Calculations on Ga4AlN5 (I-4m2) (at 4 GPa) with DFT-r2SCAN yield an atomic volume of 11.0 Å³/atom.

Calculations on HfS2 (R-3m) with rVV10 yield an atomic volume of 23.2 Å³/atom.

Calculations on CdHgSn2S2 (Pm) with DFT-PBEsol yield an atomic volume of 25.0 Å³/atom.

With r2SCAN+D3(BJ), we obtain for BaMgB2O5 (C2) (ε_biax = -1% in the (100) plane) an atomic volume of 12.7 Å³/atom.

With PET-OMat-S (machine-learned potential), we obtain for Y2ZrCu3 (P-3m1) an atomic volume of 19.7 Å³/atom.

Calculations on PbHfO3 (P21/m) with DFT-r2SCAN yield an atomic volume of 15.0 Å³/atom. Measurements on PbHfO3 (Pbam) find a volume of 13.97 Å³/atom (diffraction).

With DFT (LDA), we obtain for SnSi5 (Imm2) (under uniaxial strain of -1.5% in the [001] direction) an atomic volume of 21.7 Å³/atom.

Calculations on Ti3C2Ge (P63/mmc) with DFT-r2SCAN yield an atomic volume of 12.3 Å³/atom.

Calculations on In2AlAsSb2 (P3m1) (-1% biaxial strain in the (0001) plane) with DFT-HSE06 yield an atomic volume of 30.3 Å³/atom.

With r2SCANh, we obtain for SrLaNS (R3m) an atomic volume of 22.5 Å³/atom.

Calculations on Ag4Pb2S2Te3Se (P1) with DFT-r2SCAN yield an atomic volume of 30.4 Å³/atom.

With DFT-HSE06, we obtain for GdSnN (P4/nmm) an atomic volume of 23.0 Å³/atom.

With DFT-PBEsol, we obtain for pyrite-type SnO2 (under uniaxial strain of +1% in the [111] direction) an atomic volume of 11.2 Å³/atom. Measurements on unstrained SnO2 (P42/mnm) find a volume of 11.92 Å³/atom (diffraction).

With r2SCAN+SOC, we obtain for Ga4PAs2Sb (R3m) an atomic volume of 23.6 Å³/atom.

Calculations on Ti2Rh6B (Fm-3m) with HISS yield an atomic volume of 13.0 Å³/atom.

With DFT-PBEsol, we obtain for VNbC2 (Pmm2) an atomic volume of 10.2 Å³/atom.

With DFT (LDA), we obtain for Ir2CuZn (P4mm) (under uniaxial strain of +1.5% in the [100] direction) an atomic volume of 13.0 Å³/atom.

With DFT-HSE06, we obtain for NaGaGeSe3S (P1) an atomic volume of 27.4 Å³/atom.

With DFT-PBEsol, we obtain for YZrPb (P4/nmm) an atomic volume of 25.9 Å³/atom.

With optB88-vdW, we obtain for RbBaSb (P63/mmc) an atomic volume of 39.7 Å³/atom.

Calculations on monoclinic WP2 (under uniaxial strain of +1.5% in the [100] direction) with SG4 yield an atomic volume of 14.5 Å³/atom. When unstrained WP2 (C2/m) is measured, the volume is 14.60 Å³/atom (diffraction).

With SevenNet-0 (machine-learned potential), we obtain for CaLa2Ga3 (P4/mmm) an atomic volume of 26.3 Å³/atom.

With r2SCAN-L, we obtain for AgGaSO5 (C2/c) an atomic volume of 11.8 Å³/atom.

With DFT-PBEsol, we obtain for Mg2Cd5S7 (R3m) an atomic volume of 24.1 Å³/atom.